Q: What does r2SCAN give for tetragonal Mg3Pt17Ga4(001) surface (I4/mmm)?
A: The work function is 4.71 eV.

Task: estimate the r²SCANh result for monoclinic HfTa7V7WO40 (Cm).
Answer: average volume per atom 16.4 Å³/atom

Q: What does r2SCAN give for trigonal YAl2Ge2 (P-3m1)?
A: The average volume per atom is 20.7 Å³/atom.
In the lab, YAl2Ge2 (P-3m1) shows a volume of 20.52 Å³/atom (diffraction).

Task: estimate the r²SCAN+rVV10 result for hexagonal Nb16Sn5C12 (P-6m2).
Answer: average volume per atom 13.8 Å³/atom

Q: What does r2SCAN give for KSr2Hf2TiON5 (P4/nmm)?
A: The heat of formation is -1.80 eV per atom.

Task: estimate the G₀W₀@r²SCAN result for BeGeAs2 (I-42d).
Answer: calculated E_g,dir − E_g (G0W0, no excitonic effects) 0.37 eV

Task: estimate the r2SCAN result for monoclinic Ga3RhO6 (C2/m).
Answer: crystallographic density D_x 6.29 g/cm3, formation energy with respect to competing phases 24 meV per atom and cohesive energy (E_coh) 4.87 eV per atom

Task: estimate the r2SCAN result for Ca3Y2Si3O12 (Ia-3d).
Answer: heat of formation -3.44 eV per atom

Task: estimate the r²SCAN+U result for orthorhombic Ba2CuO3 (Immm).
Answer: heat of formation -2.25 eV per atom

Task: estimate the r2SCAN result for cubic Li3LaN2(111) surface (Ia-3).
Answer: ionization potential 2.37 eV

Q: What does an estimate of Ce³⁺'s light (r²SCAN+U ΔSCF and a learned potential's force constants) give for orthorhombic SrCaBN2Cl (Pnma)?
A: The estimated Stokes shift of the Ce³⁺ emission is 0.33 eV and the estimated spectral width of each of the two luminescence bands of trivalent cerium at 300 K is 247 meV.

Q: What does HSE06 give for W13Mo3S31 (R3m)?
A: The calculated E_g (direct) is 0.96 eV.

Task: estimate the r2SCAN result for triclinic Ba24AgIn16P31 (P1).
Answer: net spin moment 0.00 μB/atom

Task: estimate the an optimally tuned hybrid with spin-orbit coupling result for chalcopyrite copper aluminum disulfide.
Answer: calculated VBM–CBM gap 3.56 eV
When it is measured, the band gap is 3.5 eV (chalcopyrite).

Q: What does r2SCAN give for hexagonal Cu3Ta7O19(10-10) surface (P6_3/m)?
A: The ionization potential is 5.71 eV.

Task: estimate the r2SCAN result for tetragonal ordered Zr3Ge0.5Si0.5(310) surface (P-4).
Answer: work function 3.57 eV

Task: estimate the r2SCAN result for orthorhombic NbV3O10 (Pmn2_1).
Answer: net spin moment 0.00 μB/atom

Task: estimate the r2SCAN result for orthorhombic rubidium metavanadate (Pbcm).
Answer: shear modulus 14 GPa and Young's modulus E 35 GPa

Task: estimate the HSE06 result for Bi7O8(SO4)3 (P1).
Answer: calculated E_g (direct) 1.90 eV

Q: What does BEEF-vdW, on RPBE's structures give for orthorhombic VNiSi(210) surface (Pnma) (slab: large)?
A: The H adsorption energy (BEEF-vdW) is -0.62 eV, the N adsorption energy (BEEF-vdW) is -1.11 eV and the E_ads(H) − E_ads(N) (BEEF-vdW) is 0.49 eV.

Q: What does the study of a defect in HSE06 (with r²SCAN+rVV10's lattice and size correction) give for La_Pb in wulfenite (lead molybdate)?
A: The depth of the defect donor level from the conduction band edge (HSE06 hybrid functional) is 0.40 eV and the deepest defect energy level above the VBM or below the CBM, whichever is closer (DFT-HSE06) is 0.40 eV.

Task: estimate the HSE06 result for In2HfO5 (Cmcm).
Answer: calculated E_g (direct) 4.16 eV and calculated energy gap including spin-orbit interaction 4.05 eV

Task: estimate the r2SCAN result for tetragonal Cu2NiAl(104) surface (P4mm) (spin-restricted).
Answer: γ_surf 1.73 J/m2

Q: What does HSE06 give for monoclinic CuMn15Se15I (Cm)?
A: The crystallographic density D_x is 4.39 g/cm3 and the formation energy with respect to competing phases is 26 meV per atom.

Task: estimate the HSE06 result for RbSm3Hf4Sb2Te2O24 (P-3) (remark: 4f levels left out).
Answer: calculated E_g (direct) 5.10 eV

Q: What does r²SCAN+U give for orthorhombic magnesium metavanadate (Pbca)?
A: The crystallographic density D_x is 3.05 g/cm3 and the formation energy with respect to competing phases is -8 meV per atom.

Task: estimate the r2SCAN result for trigonal CsY2Hf3N6 (P-3m1).
Answer: heat of formation -1.73 eV per atom

Q: What does r²SCAN+U+rVV10 give for orthorhombic MoB2O6 (Pbcm)?
A: The average volume per atom is 12.4 Å³/atom.

Q: What does r2SCAN give for orthorhombic NaPtRhO4 (Pnma)?
A: The formation energy with respect to competing phases is 11 meV per atom.

Task: estimate the HSE06 result for Y11W12SbO48 (Cm).
Answer: heat of formation -2.60 eV per atom

Task: estimate the r2SCAN result for tetragonal Na14Hg (P4_2/mnm).
Answer: average volume per atom 35.1 Å³/atom

Q: What does HSE06 give for triclinic Ga23SbB8N32 (P1)?
A: The calculated energy gap including spin-orbit interaction is 3.00 eV, the crystallographic density D_x is 5.58 g/cm3 and the formation energy with respect to competing phases is 258 meV per atom.